Computed values

[PBEsol] tetragonal TaPt₂Ni (space group I4/mmm, tetragonal), under uniaxial strain of +1% in the [001] direction: volume = 14 Å³/atom
[rVV10] monoclinic Sn₂H₂Cl₄ (space group P2₁/c, monoclinic): volume = 24 Å³/atom
[SevenNet-0 (machine-learned potential)] tetragonal VCu₈ (space group I4/mmm, tetragonal), under uniaxial strain of +3% in the [001] direction (remark: not the ground state): volume = 12 Å³/atom
[PBEsol] tetragonal NbCo₄Al₃ (space group I4/mmm, tetragonal): volume = 12 Å³/atom
[HSE06] In2S3 (space group Cc): volume = 27 Å³/atom; vs experiment: In2S3 (R-3c): volume = 21.83 Å³/atom (diffraction)
[MACE-MPA-0 (machine-learned potential)] monoclinic BaSr₂O₃ (space group C2/c, monoclinic): volume = 19 Å³/atom
[MS-B86bl] C54 titanium disilicide (space group Fddd, orthorhombic): volume = 14 Å³/atom; vs experiment: volume = 14.14 Å³/atom (diffraction)
[r²SCAN] rhombohedral Sc₄PtZnAlGa (space group R3m, rhombohedral): volume = 19 Å³/atom
[HSE06] monoclinic MgHg₃Se₄ (space group C2/m, monoclinic): volume = 25 Å³/atom
[rVV10] monoclinic C₁₆H₁₀HgN₄S₄ (space group C2, monoclinic): volume = 12 Å³/atom; vs experiment: volume = 12.51 Å³/atom (105 K, diffraction)
[SevenNet-0 (machine-learned potential)] rhombohedral Ca₂Hf₇O₁₆ (space group R3̄, rhombohedral): volume = 12 Å³/atom; vs experiment: volume = 12.21 Å³/atom (diffraction)
[GAM] orthorhombic MgPbSn₂Te₄ (space group Imma, orthorhombic), Imma ordering, 62% unlike pairs: volume = 35 Å³/atom
[PBEsol] lithium niobite (LiNbO₂): volume = 9 Å³/atom; vs experiment: volume = 9.66 Å³/atom (diffraction)
[PET-OMat-S (machine-learned potential)] trigonal dizirconium carbide (Zr₂C) (space group P3̄m1, trigonal): volume = 17 Å³/atom
[PBEsol] cubic HfCoCu₄ (space group F4̄3m, cubic): volume = 13 Å³/atom
[MACE-MPA-0 (machine-learned potential)] monoclinic Ag₃Au₃In₂ (space group C2, monoclinic), biaxial ε_∥ = +2%, (001) plane: volume = 19 Å³/atom
[rev-vdW-DF2] monoclinic O₂ClF (space group Cc, monoclinic) (remark: doubtful: two programs disagree under rev-vdW-DF2): volume = 16 Å³/atom
[PBEsol] triclinic AgHg₂AlSe₂S₂ (space group P1, triclinic): volume = 25 Å³/atom
[PBEsol] Ta2TiNb12 (space group I4/m), -2.25% uniaxial strain along [001]: volume = 17 Å³/atom
[GFN1-xTB (tight binding)] tetragonal Ag₅FCl₄ (space group I4/mmm, tetragonal): volume = 22 Å³/atom
[SevenNet-0 (machine-learned potential)] tetragonal Mn₃Pt (space group P4̄m2, tetragonal), under uniaxial strain of -0.8% in the [100] direction (remark: doubtful): volume = 13 Å³/atom; vs experiment: unstrained Mn3Pt (Pm-3m): volume = 14.08 Å³/atom (diffraction)
[HSE06] CaIrNi (space group Imma): volume = 16 Å³/atom
[rev-vdW-DF2] 4H(a)-tantalum(IV) selenide: volume = 22 Å³/atom; vs experiment: TaSe2 (P63/mmc): volume = 21.67 Å³/atom (diffraction)
[vdW-DF3-opt2] tetragonal CClN (space group I4mm, tetragonal): volume = 22 Å³/atom; vs experiment: CClN (Pmmn): volume = 21.63 Å³/atom (diffraction)